Calculated properties

HSE06 predicts that YScSi4CN6 (P63mc) has a clamped-ion dielectric permittivity ε(∞) of 5.31, a refraction index of 2.31, a double refraction of 0.061, a sub-gap reflectivity R of 0.156 and an electronic contribution to the polarizability of 20.6 Å³ per formula unit.

r²SCAN and r²SCAN+rVV10 predicts that CsPrCdTe3 (Cmcm) has a clamped-ion dielectric permittivity ε(∞) of 6.14, an ε_ionic of 5.91, a refraction index of 2.48, a double refraction of 0.404, a sub-gap reflectivity R of 0.181 and an electronic contribution to the polarizability of 35.0 Å³ per formula unit.

r²SCAN+rVV10 and PBEsol+U predicts that CrSbSe3 (chromium antimony triselenide) (Pnma) has a clamped-ion dielectric permittivity ε(∞) of 16.2, an ε_ionic of 18.1, a refraction index of 4.03, a double refraction of 0.250, a sub-gap reflectivity R of 0.363 and an electronic contribution to the polarizability of 23.4 Å³ per formula unit.

r²SCAN+rVV10 and HSE06 gives RuC4O4F6 (P-1) a clamped-ion dielectric permittivity ε(∞) of 2.39, an ε_ionic of 0.56, a refraction index of 1.54, a double refraction of 0.110, a sub-gap reflectivity R of 0.046 and an electronic contribution to the polarizability of 13.8 Å³ per formula unit.

HSE06 predicts that CsAuTe (Pmma) has a clamped-ion dielectric permittivity ε(∞) of 5.28, a refraction index of 2.30, a double refraction of 0.660, a sub-gap reflectivity R of 0.155 and an electronic contribution to the polarizability of 16.4 Å³ per formula unit.

HSE06 predicts that defect chalcopyrite zinc indium selenide has a clamped-ion dielectric permittivity ε(∞) of 6.56, a refraction index of 2.56, a double refraction of 0.002, a sub-gap reflectivity R of 0.192 and an electronic contribution to the polarizability of 29.1 Å³ per formula unit. Measurements on ZnIn2Se4 (I-4) find an electronic permittivity of 6.84 (film, nanostructure, transmittance and reflectance).

HSE06 predicts that Ba3NiSb2O9 (P6_3/mmc) has a clamped-ion dielectric permittivity ε(∞) of 3.83, a refraction index of 1.96, a double refraction of 0.032, a sub-gap reflectivity R of 0.105 and an electronic contribution to the polarizability of 24.8 Å³ per formula unit.

HSE06 predicts that rock-salt SrO (Fm-3m) has a clamped-ion dielectric permittivity ε(∞) of 3.36, a refraction index of 1.83, a double refraction of 0.000, a sub-gap reflectivity R of 0.087 and an electronic contribution to the polarizability of 3.61 Å³ per formula unit. Experiment gives it an electronic permittivity of 3.45 (rock-salt) and a refractive index of 1.871 (at 589 nm).

HSE06 gives ZnC6H2O4N2·2H2O (P-1) a clamped-ion dielectric permittivity ε(∞) of 2.84, a refraction index of 1.69, a double refraction of 0.384, a sub-gap reflectivity R of 0.065 and an electronic contribution to the polarizability of 17.4 Å³ per formula unit.

HSE06 predicts that orthorhombic rubidium molybdate (Pnma) has a clamped-ion dielectric permittivity ε(∞) of 2.55, a refraction index of 1.60, a double refraction of 0.023, a sub-gap reflectivity R of 0.053 and an electronic contribution to the polarizability of 11.6 Å³ per formula unit.

HSE06 predicts that ZnInAlTeSe3 (P1) has a clamped-ion dielectric permittivity ε(∞) of 6.58, a refraction index of 2.57, a double refraction of 0.071, a sub-gap reflectivity R of 0.193 and an electronic contribution to the polarizability of 29.2 Å³ per formula unit.

HSE06 predicts that huntite-type erbium aluminum borate has a clamped-ion dielectric permittivity ε(∞) of 3.01, a refraction index of 1.73, a double refraction of 0.072, a sub-gap reflectivity R of 0.072 and an electronic contribution to the polarizability of 17.1 Å³ per formula unit.

r²SCAN gives NaGeTaO5 (C2/c) a clamped-ion dielectric permittivity ε(∞) of 3.70, an ε_ionic of 33.9, a refraction index of 1.92, a double refraction of 0.150, a sub-gap reflectivity R of 0.100 and an electronic contribution to the polarizability of 11.6 Å³ per formula unit.

HSE06 predicts that C7H6N4Zn (C2/c) has a clamped-ion dielectric permittivity ε(∞) of 2.48, a refraction index of 1.57, a double refraction of 0.141, a sub-gap reflectivity R of 0.050 and an electronic contribution to the polarizability of 16.6 Å³ per formula unit.

HSE06 gives Li(H2SeO3)(HSeO3) (lithium trihydrogen selenite) (Pc) a clamped-ion dielectric permittivity ε(∞) of 2.87, a refraction index of 1.69, a double refraction of 0.049, a sub-gap reflectivity R of 0.066 and an electronic contribution to the polarizability of 11.9 Å³ per formula unit.

r²SCAN gives Cs4CaMg3F12 (R-3m) a clamped-ion dielectric permittivity ε(∞) of 2.22, an ε_ionic of 4.47, a refraction index of 1.49, a double refraction of 0.008, a sub-gap reflectivity R of 0.039 and an electronic contribution to the polarizability of 23.2 Å³ per formula unit.